Computed values

As measured, PbSe0.5S0.5 (alloy, Fm-3m) has a band gap of 0.33 eV (300 K). According to r2SCANh, ordered PbSe0.5S0.5 [R-3m] has a calculated band gap of 1.01 eV.